wurtzite InP in P63mc by r²SCAN+D3(BJ) => lowest optical phonon at the zone centre (negative if imaginary) 53.57 cm⁻¹
HfGeSi₂O₈ in I4̄m2, -1% biaxial strain in the (001) plane by MACE-MPA-0 (machine-learned potential) => energy relative to the unstrained cell 2.490 meV/atom, mean in-plane stress, positive in tension -3.988 GPa
Mn₂NiZn intermetallic in P4/mmm, +1% uniaxial strain along [100] by PBE => lattice constant c 6.117 Å, density 7.375 g/cm³, mean distance to the nearest neighbour 2.553 Å, shortest distance from Zn to its first shell of neighbours 2.629 Å, longest distance from Zn to its first shell of neighbours 3.059 Å, mean transverse strain -0.452 %
Ti₂PtSe₂Te₄ in P3m1, -4.5% uniaxial strain along [11-20], other dimensions held by optB88-vdW (remark: doubtful: the k-mesh, or the interpolation on it, may be too coarse) => density of states within about 0.2 eV of the Fermi level 0.471 states/eV per atom
AuBiAsCl in R3m by PBEsol => volume 25.0 Å³ per atom
Pt₄Co₂Ge₃ (platinum cobalt germanide) in Amm2 by PET-OMat-S (machine-learned potential) => lowest optical phonon at the zone centre (negative if imaginary) 50.11 cm⁻¹
tin monoxide, 2D sheet by LDA => electron affinity 2.80 eV
YAl₃B₂N₆ in P3m1, on the lattice of InAl3B2N6 by PBE => hole mass (harmonic mean over directions) 0.810 m_e
LuHg intermetallic in Pm3̄m, on the lattice of LuAu by PBE (remark: without LO-TO splitting) => top optical phonon 102 cm⁻¹
ordered CdS₀.₂₅Se₀.₇₅ in P4/mmm by r²SCAN+rVV10 (remark: doubtful: the gap is so narrow that the bands may be crossed or inverted) => theoretical band gap 0.02 eV
HfRuTiN₃ (hafnium ruthenium titanium nitride) in P3m1 by PBE => resistivity times mean free path, ρλ (along c) 9.890 10⁻¹⁶ Ω m²
ordered W₀.₅Mo₀.₅O₃ in I4/mmm by PBEsol => volume 13.7 Å³ per atom
CuIn₅O₈ (copper indium oxide) in F4̄3m, +0.5% uniaxial strain along [001] by MACE-MPA-0 (machine-learned potential) => energy relative to the unstrained cell 0.098 meV/atom, uniaxial stress, positive in tension 0.449 GPa
ordered InP₀.₅As₀.₂₅Sb₀.₂₅ in Cm by PBEsol (remark: doubtful) => shear modulus (Hill average) 26.87 GPa, Young's modulus (Hill average) 69.56 GPa, Poisson's ratio (Hill average) 0.294, Vickers hardness (empirical estimate) 4.057 GPa, longitudinal speed of sound in a polycrystal 4.177 km/s, transverse speed of sound in a polycrystal 2.255 km/s
indium germanate in Fd3̄m, +1% biaxial strain in the (110) plane by PBEsol0 => theoretical band gap 3.61 eV [experiment: unstrained In2Ge2O7 (C2/m): band gap 4.43 eV]
ZrS2, sheet, -1% biaxial strain in its plane by HSE06@PBE => ionization potential 6.93 eV
GdFeO3-type barium zirconium sulfide by r2SCAN (remark: doubtful) => static permittivity 25.2 [experiment: static permittivity 80 (distorted perovskite (GdFeO3 type), single crystal, impedance spectroscopy)]
ordered In₀.₅Sc₀.₅N in P3m1, +2% biaxial strain in the (0001) plane by PBEsol => hole mass (harmonic mean over directions) 1.226 m_e, energy relative to the unstrained cell 6.586 meV/atom, mean in-plane stress, positive in tension 3.362 GPa
ordered Sc₀.₄In₀.₂Al₀.₄N in R3m, R3m order with 12% unlike pairs by r2SCAN => theoretical band gap 1.68 eV
Zn₄SbB₃O₁₀ in Cm, +2% uniaxial strain along [100] by PBE => longest distance from B to its first shell of neighbours 1.397 Å, mean transverse strain -0.623 %
ordered Sn₀.₂₅Si₀.₂₅Ge₀.₅ in Fmm2, +3% biaxial strain in the (001) plane by PBEsol => longest distance from Si to its first shell of neighbours 2.588 Å, strain normal to the (001) plane -2.719 %
ordered In₀.₅Ga₀.₂₅Al₀.₂₅Sb in Pm, -1.6% biaxial strain in the (100) plane by PBEsol => longest distance from Sb to its first shell of neighbours 2.812 Å, strain normal to the (100) plane 1.615 %
NaGaS2 in I-42d by PET-MAD-S 1.6 (machine-learned potential) => shear modulus (Hill average) 10.55 GPa, Young's modulus (Hill average) 28.85 GPa, Poisson's ratio (Hill average) 0.368, longitudinal speed of sound in a polycrystal 4.197 km/s, transverse speed of sound in a polycrystal 1.920 km/s, elastic Debye temperature 227.3 K
YSc₂GaN₄ (yttrium scandium gallium nitride) in Cm by PET-MAD-S 1.6 (machine-learned potential) => volume 11.7 Å³ per atom
CoPt₃AgCd₃ intermetallic in P4mm by PET-OMat-S (machine-learned potential) => volume 17.1 Å³ per atom
ordered Cd₀.₂₅Mg₀.₇₅S₀.₅Se₀.₅ in P3m1 by PBE => volume 25.6 Å³ per atom
Li₄CoZnIn₂ intermetallic in R3m by MACE-MPA-0 (machine-learned potential) => volume 16.1 Å³ per atom
arsenic triiodide in P6₃ by LDA => lowest optical phonon at the zone centre (negative if imaginary) 46.50 cm⁻¹
YScInN₃ (yttrium scandium indium nitride) in I4mm, +1.5% biaxial strain in the (110) plane by PBE => energy relative to the unstrained cell 4.949 meV/atom, mean in-plane stress, positive in tension 3.954 GPa
β-quartz silica, -2.4% biaxial strain in the (11-20) plane by PBE0@PBE => theoretical smallest direct gap 8.509 eV [experiment: unstrained SiO2 (P42/mnm): optical gap 8.75 eV (single crystal, 290 K, optical absorption threshold)]
calcium carbide-I by PET-OMAD-S (machine-learned potential) => volume 15.4 Å³ per atom [experiment: CaC2 (P-1): volume 16.32 Å³/atom (diffraction)]
rock-salt gallium phosphide in Fm3̄m by PET-MAD-S 1.6 (machine-learned potential) => energy relative to the zinc blende structure 494.3 meV/atom